compound	space group	system	functional	result	experiment
AuBr	P42/ncm	-0.8% biaxial strain in the (001) plane	PBE+D3(BJ)	V/N 27.1 Å3/atom	unstrained AuBr (P42/ncm): volume 28.02 Å³/atom (diffraction)
Mg14CdSb	P-6m2, No. 187	-	PBE	density of electronic states g(E) within roughly 0.4 eV on either side of the Fermi level 0.411 states/eV per atom	-
α-Ti	-	-	vdW-DF-C09	V/N 16.8 Å3/atom	volume 17.66 Å³/atom (diffraction)
TiTaW2Mo4	P4/mmm, No. 123	under biaxial strain of +2.25% in the (001) plane, other dimensions fixed	PBEsol	calculated band gap 0.00 eV	-